Computed values

When TiMoGe (Pmmn) is calculated with r²SCAN, the DOS within ~0.2 eV of E<sub>F</sub> is 0.575 states/eV per atom.
We ran SCAN+rVV10 on NbCoGa<sub>2</sub> (P4/mmm) and found that its net spin moment is 0.2 μB per atom.
We ran LDA+SOC on tantalum(IV) oxide (P-3m1) and found that its mean atomic volume is 12 Å^3/atom. Experiment gives TaO2 (I41/a) a volume of 11.31 Å³/atom (diffraction).
When Nb<sub>3</sub>Mo<sub>2</sub>Ru (P4/mmm) is calculated with r²SCAN, the mean atomic volume is 16 Å^3/atom.